Simulation summary

Formula	Symmetry	System	expt.	Functional	Remark	Hole mass (harmonic mean over directions) [m_e]
ZnCdTe2	P3m1	3 + 3 superlattice	-	GLLB-SC	-	0.253
SbAsSSeI2	Pm	superlattice period 1 + 1	-	mBJ	-	1.167
Zn6SSe5	Cm	-	-	GLLB-SC	-	0.363
CsSnCl2Br perovskite	P4/mmm	-	-	r2SCAN	-	0.084
Zn4TeSeS2	P-4m2	superlattice period 2 + 2	-	PBE	doubtful	0.311
NaLiTaNbO6	R3	superlattice period 2 + 2	-	PBEsol	doubtful	2.815
cubic AlLaO3	-	-	-	r2SCAN	doubtful	0.913
Al2PAs	P-4m2	-	-	LDA	-	0.285
BaSrO4	P4/mmm	1 + 1 superlattice	-	r2SCAN	-	2.646
WS2	P63/mmc	-	WS2 (single layer, P63/mmc): hole mass = 0.39 m_e (monolayer, film, 300 K, parabolic fit of ARPES bands)	GFN1-xTB (tight binding)	-	0.640
Cs2SnCdI6	P4/m	-	-	AM05	-	0.311
cubic perovskite BaZrO3	-	-	-	PBE	doubtful	1.266